1. Tl2WO4 (Fd-3m): r²SCAN theoretical band gap 2.0 eV
2. Ag3Mg8Al3S14 (P21): HSEsol theoretical band gap 3.7 eV
3. LiFeF4 (P-1): r²SCAN theoretical band gap 1.7 eV
4. Tl2PbO2 (Pnma): HSE theoretical band gap 1.2 eV
5. MgZn2S3 (Cmc21): HSE theoretical band gap 3.8 eV
6. ordered ZrI0.5Br1.5 (P21/m), start: r²SCAN: GW (G0W0@r2SCAN) theoretical band gap 1.0 eV
7. 2H-MoTe2 (P63/mmc): HSE theoretical band gap 1.2 eV; vs measured: band gap = 0.88 eV (2H, 300 K, infrared measurement at ambient conditions)
8. Sc2Zr3Sb3 (P63/mcm): r²SCAN theoretical band gap 0.0 eV
9. LaInO3 (Cmcm): HSE theoretical band gap 4.3 eV
10. La2SI2 (P-3m1): GGA-PBE theoretical band gap 0.0 eV
11. PbHfF6 (Fm-3m): HSE theoretical band gap 7.1 eV
12. double perovskite K2LiScF6: evGW0 theoretical band gap 12.4 eV
13. SrGe2Br6 (R3): vdW-DF-cx theoretical band gap 1.9 eV
14. PbLuO2Br (Cmcm): DD-r2SCANH with spin-orbit coupling theoretical band gap 3.9 eV
15. anatase TiO2 (I41/amd): DD-r2SCANH theoretical band gap 4.0 eV; vs measured: band gap = 3.2 eV (anatase, bulk value)
16. Na2FeF4 (Cmmm): r2SCAN+rVV10 theoretical band gap 1.1 eV
17. TlAgF6 (R-3): r²SCAN theoretical band gap 1.1 eV
18. Cs2Sr2BiAs (P4mm): r2SCAN+rVV10 theoretical band gap 1.4 eV
19. MnPtO4 (P1): HSE theoretical band gap 2.2 eV
20. rhombohedral SbI3: HSE theoretical band gap 2.6 eV; vs measured: band gap = 2.3 eV
21. BaGeF6 (R-3m): HSE theoretical band gap 8.6 eV
22. NaAl3Te5 (P1): HSEsol theoretical band gap 2.6 eV
23. BaLaNbVO6 (Pccm): r²SCAN theoretical band gap 0.5 eV
24. Rb2Ni4O8(CO3) (P3m1): r2SCAN+rVV10 theoretical band gap 0.0 eV
25. Mg4H(BH4)7 (C2): r²SCAN theoretical band gap 6.8 eV
26. Cs3PdSb (Cmcm): HSE theoretical band gap 0.0 eV
27. OH2SeCl2 (P1): r2SCAN+rVV10 theoretical band gap 1.1 eV
28. Rb2AgAuBr6 (C2/m): HSE theoretical band gap 0.0 eV
29. K2Mg(CO3)2 (Cm): PBE0 theoretical band gap 6.8 eV
30. CaVF6 (Fm-3m): r2SCAN+U theoretical band gap 1.3 eV
31. alpha-GeSe (Pnma): HSE theoretical band gap 0.8 eV; vs measured: band gap = 1.13 eV (single crystal, room-temperature absorption)
32. Ba2BeF6 (P-3m1): HSE theoretical band gap 9.6 eV